Simulation summary

Q: What does r2SCAN+U give for Sr$_{2}$Mn$_{3}$O$_{8}$ [No. 12]?
A: The formation energy is -2.38 eV/atom.

Q: What does r²SCAN give for ilmenite-type AgBiO$_{3}$?
A: The bulk modulus is 91 GPa.

Task: estimate the r2SCAN+U result for Li$_{2}$V(PO$_{4}$)F$_{2}$ [No. 7] (element: Li).
Answer: energy above rivals once emptied of Li 86 meV per atom

Task: estimate the r²SCAN result for AgScSe$_{2}$ [No. 11].
Answer: net magnetic moment 0.00 μB/atom

As measured, BaI2 (Pnma) has a volume of 42.18 Å³/atom (diffraction).
Task: estimate the r²SCAN result for BaI2 [P-62m].
Answer: volume 42.7 Å³/atom

Q: What does r²SCAN give for La$_{2}$Al$_{3}$Br$_{15}$ [No. 155]?
A: The net magnetic moment is 0.00 μB/atom.

Q: What does r²SCAN give for LaFeSnH [No. 129]?
A: The formation energy is -0.49 eV/atom.

Q: What does r²SCAN give for Co$_{3}$Fe$_{2}$TiO$_{8}$ [No. 166]?
A: The net magnetic moment is 0.07 μB/atom.

Q: What does HSE06+D3 give for NaSbS$_{2}$ [No. 43]?
A: The formation energy is -0.79 eV/atom.

Task: estimate the rev-vdW-DF2 result for (NS$_{2}$F$_{4}$)(BrF$_{2}$) [No. 1].
Answer: volume 18.3 Å³/atom

Q: What does GGA-PBE give for Ca$_{2}$MnSbO$_{6}$ [No. 14]?
A: The formation energy is -2.16 eV/atom.

Task: estimate the r²SCAN result for BeInAlS$_{4}$ [No. 62].
Answer: net magnetic moment 0.00 μB/atom

Task: estimate the r2SCAN+D4 result for SbAs$_{2}$S$_{3}$I$_{3}$ [No. 4].
Answer: calculated band gap 1.94 eV

Measurements on Ba2La2CoTe2O12 (R-3) find an ordered moment of 0.63 μB (for Co, 1.6 K, powder neutron diffraction) and a saturation moment per atom of 0.1105 μB (powder, in a saturating field, 1.3 K, pulsed-field magnetisation).
Q: What does r2SCAN+U give for Ba$_{2}$La$_{2}$CoTe$_{2}$O$_{12}$ [No. 148]?
A: The largest atomic moment is 2.62 μB, the magnetisation is 0.00 T and the lead of parallel spins over the best other order is -6 meV per magnetic atom.

Task: estimate the r2SCAN+rVV10 result for Y2SbAs [I41/amd].
Answer: density 5.75 g/cm³, energy above competing phases 41 meV/atom, cohesive energy 5.21 eV/atom and states at Fermi level 0.10 per eV per atom

Q: What does r²SCAN give for Mn$_{8}$Co$_{3}$Pt$_{5}$ [No. 221]?
A: The calculated band gap is 0.00 eV.

Task: estimate the r2SCAN+D4 result for HClO [No. 19].
Answer: lattice energy 51.4 kJ/mol and lattice energy without the dispersion term 43.4 kJ/mol

Task: estimate the r²SCAN result for GaTeI [No. 160].
Answer: calculated excess of a free layer's least direct gap over its band gap 0.00 eV, depth of a free layer's highest filled level below the vacuum's 5.49 eV, step in the vacuum level across a free layer 0.66 eV, calculated excess of a free layer's band gap over the crystal's 0.17 eV and net moment of a free layer 0 μB per nm²

Experiment gives LiLa2OsO6 (P21/c) an ordered moment of 1.81 μB (for Os, at 3.5 K, by neutron diffraction, on a powder).
Task: estimate the r²SCAN result for double perovskite LiLa$_{2}$OsO$_{6}$.
Answer: largest atomic moment 1.33 μB, magnetisation 0.00 T and lead of parallel spins over the best other order -19 meV per magnetic atom

Q: What does r²SCAN give for Hf$_{4}$Nb$_{5}$B$_{2}$C$_{8}$ [No. 166]?
A: The formation energy is -0.87 eV/atom.

Task: estimate the r2SCAN+U result for KFeO$_{2}$ [No. 154].
Answer: density 3.31 g/cm³ and energy above competing phases 36 meV/atom

Q: What does r2SCAN+rVV10 give for EuBr$_{2}$ [No. 62]?
A: The largest atomic moment is 6.91 μB, the magnetisation is 0.94 T and the lead of parallel spins over the best other order is 1 meV per magnetic atom.

Q: What does r²SCAN give for NiMnS$_{2}$ [No. 58]?
A: The density is 4.76 g/cm³ and the cohesive energy is 4.21 eV/atom.

Task: estimate the r²SCAN result for NaMnIO$_{6}$ [No. 148].
Answer: volume 13.3 Å³/atom